{"compound": "Cs₄GaBr₅", "space_group": "I4, #79", "method": "PBEsol+SOC", "calculated band gap [eV]": 3.73}
{"compound": "LaRuSi3", "space_group": "I4mm", "method": "HSE06", "calculated band gap [eV]": 0.00, "measured": "band gap 0 eV (a metal, no gap)"}
{"compound": "Sc4SnC2Sb", "space_group": "P-6m2", "method": "r2SCAN+D3(BJ)-ATM+SOC", "calculated band gap [eV]": 0.00}
{"compound": "HfNBr", "space_group": "Pmmn", "method": "MN12-SX", "calculated band gap [eV]": 3.41}
{"compound": "CaGe4O9", "space_group": "C2", "method": "BLYP+D3(BJ)", "calculated band gap [eV]": 2.68}
{"compound": "spinel Mg₂GeO₄", "system": "-3% uniaxial strain along [001]", "method": "HISS", "calculated band gap [eV]": 6.70, "measured": "Mg2GeO4 (spinel, Fd-3m): optical gap 5.1 eV (film, spectroscopic ellipsometry)"}
{"compound": "Ti2ZnGa5", "space_group": "Cmmm", "method": "HISS+SOC", "calculated band gap [eV]": 0.00}
{"compound": "MgPtPdGe", "space_group": "Pmmm, #47", "method": "HSE12s+SOC", "calculated band gap [eV]": 0.00}
{"compound": "Ga3AlP3As", "space_group": "R3m", "method": "r²SCAN", "calculated band gap [eV]": 1.79}
{"compound": "CaMgSe₂", "space_group": "P4/mmm, #123", "method": "TASK", "calculated band gap [eV]": 3.64}
{"compound": "Ti8Mg3Cd", "space_group": "C2/m", "method": "HSE06", "calculated band gap [eV]": 0.00}
{"compound": "Mg2CdTeO6", "space_group": "R3", "method": "PBEsol", "calculated band gap [eV]": 1.92}
{"compound": "ScGa₂AlN₄", "space_group": "Amm2, #38", "system": "+0.75% uniaxial strain along [100]", "method": "HSE06", "calculated band gap [eV]": 3.62}
{"compound": "HfNiC", "space_group": "P6̄2m, #189", "method": "r2SCAN+rVV10", "calculated band gap [eV]": 0.00}
{"compound": "Be₂Cd₂ZnHgS₆", "space_group": "Cm, #8", "method": "HSE06", "calculated band gap [eV]": 2.35}
{"compound": "MgCdSi₂P₄", "space_group": "I4̄, #82", "system": "+1.2% biaxial strain in the (001) plane", "method": "HSE06", "calculated band gap [eV]": 2.00}